First-principles data

TiMoCN [P3m1], +0.5% uniaxial strain along [1-100]; AM05; atomic volume: 10.0 Å^3/atom
Mn3InSn [Pnma]; DFT (PBE); atomic volume: 17.2 Å^3/atom
Li4AgCl5 [R-3m], +2% uniaxial strain along [11-20]; DFT-LDA; atomic volume: 16.6 Å^3/atom
trigonal Sn₂CuAu [P3̄m1, #164], +1.6% (0001) biaxial strain; DFT (PBE); atomic volume: 21.9 Å^3/atom
monoclinic ordered Sn₀.₅Si₀.₅O₂ [P2₁, #4]; rigid-ion Morse (force field) (remark: doubtful: it relaxed to a cell whose proportions differ from the given one's by over 8%); atomic volume: 14.5 Å^3/atom
Ge2ZrSiO6 [Amm2]; MACE-MPA-0 (machine-learned potential); atomic volume: 13.4 Å^3/atom
rhombohedral ordered HgS₀.₅Te₀.₅ [R3̄m, #166]; MACE-MPA-0 (machine-learned potential); atomic volume: 25.8 Å^3/atom
orthorhombic MoNb₇N₈ [Pmm2, #25], +2.4% (010) biaxial strain; DFT (PBEsol); atomic volume: 10.7 Å^3/atom
Mn2Ti2Sb2O11 [C2/m]; PBE+U; atomic volume: 12.1 Å^3/atom
orthorhombic Zr₂SrBaO₆ [Amm2, #38]; DFT (PBEsol); atomic volume: 14.4 Å^3/atom
In2CS [P3m1], -1% biaxial strain in the (0001) plane; MACE-MPA-0 (machine-learned potential); atomic volume: 20.7 Å^3/atom
cubic AgRbF₃ [Pm3̄m, #221], initial symmetry I4/mcm; SevenNet-0 (machine-learned potential); atomic volume: 17.4 Å^3/atom [measured: AgRbF3 (I4/mcm): volume = 16.94 Å³/atom (diffraction)]
Cd3ZnS2Se2 [R3m], +3% biaxial strain in the (11-20) plane; PET-OMat-S (machine-learned potential); atomic volume: 27.3 Å^3/atom
Al3P2As [P3m1]; DFT-LDA; atomic volume: 20.8 Å^3/atom
tetragonal STO [I4/mcm, #140], +0.75% (001) biaxial strain; PET-OMat-S (machine-learned potential); atomic volume: 12.4 Å^3/atom [measured: unstrained SrTiO3 (I4/mcm): volume = 11.84 Å³/atom (diffraction)]
tetragonal Al₂IrNb [I4̄m2, #119]; PET-OMat-S (machine-learned potential); atomic volume: 15.5 Å^3/atom